First-principles data

Task: estimate the GGA-PBEsol result for Lu4 O2 S2 Te3 (C2, no. 5).
Answer: mean atomic volume 23 Å³ per atom

Task: estimate the GGA-PBEsol result for Na1 Rb1 S2 Zn1 (C2/c, no. 15).
Answer: mean atomic volume 25 Å³ per atom

Q: What does GGA-PBEsol give for Mg1 Na2 Se4 Zr1 (P2/m, no. 10)?
A: The mean atomic volume is 23 Å³ per atom.

Task: estimate the r²SCAN result for Ca6 P5 Sb1 (P31m, no. 157).
Answer: mean atomic volume 26 Å³ per atom

Task: estimate the PET-OMAD-S (machine-learned potential) result for Ga2 In3 P4 Sb1 (R3m, no. 160).
Answer: mean atomic volume 25 Å³ per atom

Q: What does r²SCAN give for Co4 Ni3 (Immm, no. 71)?
A: The mean atomic volume is 11 Å³ per atom.

Task: estimate the r²SCAN result for B6 Mn1 V1 (Cm, no. 8).
Answer: mean atomic volume 8 Å³ per atom

Task: estimate the GGA-PBEsol result for Si1 Sn1 (Fmmm, no. 69).
Answer: mean atomic volume 28 Å³ per atom

Q: What does PET-MAD-S 1.6 (machine-learned potential) give for C54 TiGe2 (Fddd)?
A: The mean atomic volume is 16 Å³ per atom.
In the lab, it shows a volume of 15.97 Å³/atom (diffraction).

Task: estimate the r²SCAN result for lisiguangite (CuPtBiS3).
Answer: mean atomic volume 20 Å³ per atom
In experiments on it, the volume is 20.32 Å³/atom (diffraction).

Task: estimate the GGA-PBEsol result for TiNb5Ni6 (Immm).
Answer: mean atomic volume 14 Å³ per atom

Task: estimate the PET-MAD-S 1.6 (machine-learned potential) result for Ge1 Hf2 Nb1 Si2 Zr3 (Amm2, no. 38).
Answer: mean atomic volume 19 Å³ per atom

Q: What does CHGNet 0.3.0 (machine-learned potential) give for Na1 O8 S2 Tm1 (P21/m, no. 11)?
A: The mean atomic volume is 14 Å³ per atom.

Q: What does r²SCAN give for S6 Ti1 V5 (P-31m, no. 162)?
A: The mean atomic volume is 14 Å³ per atom.

Q: What does HSE give for Ag2 Cr2 S6 Sb1 (C2/m, no. 12)?
A: The mean atomic volume is 23 Å³ per atom.

Task: estimate the r²SCAN result for Cs1 Hg2 In1 Se4 (I222, no. 23).
Answer: mean atomic volume 35 Å³ per atom